{"formula": "Ti2ReRh", "sg": "Fm-3m, no. 225", "xc": "DFT (r2SCAN)", "E_form [eV per atom]": -0.73}
{"formula": "Co2Mn3O8", "sg": "Pmn21", "xc": "DFT (r2SCAN)", "E_form [eV per atom]": -1.81}
{"formula": "Fe2O(BO3) warwickite", "sg": "P21/c, no. 14", "xc": "r2SCAN+U", "E_form [eV per atom]": -1.99}
{"formula": "Zr10Sn3Bi3", "sg": "P-62m", "xc": "r2SCAN+rVV10", "E_form [eV per atom]": -0.56}
{"formula": "Hf2NbIn", "sg": "P4/mmm, no. 123", "xc": "r2SCAN+rVV10", "E_form [eV per atom]": -0.19}
{"formula": "half-Heusler ScRhTe", "xc": "r2SCAN+rVV10", "E_form [eV per atom]": -1.20}
{"formula": "La2Pd12As7", "sg": "P-3, no. 147", "xc": "DFT (r2SCAN)", "E_form [eV per atom]": -0.70}
{"formula": "titanium diantimonide (TiSb2)", "sg": "I4/mcm, no. 140", "xc": "DFT (r2SCAN)", "E_form [eV per atom]": -0.41}
{"formula": "Y3Ni6Al2", "sg": "Im-3m", "xc": "DFT (r2SCAN)", "E_form [eV per atom]": -0.53}
{"formula": "A15 trivanadium silicide", "observed": "formation enthalpy = -186 kJ/mol", "xc": "DFT-PBEsol", "E_form [eV per atom]": -0.51}
{"formula": "Ag2CdO4", "sg": "I41/amd, no. 141", "xc": "r2SCANh", "E_form [eV per atom]": -0.28}
{"formula": "YZnGe", "sg": "P63/mmc, no. 194", "xc": "DFT (r2SCAN)", "E_form [eV per atom]": -0.78}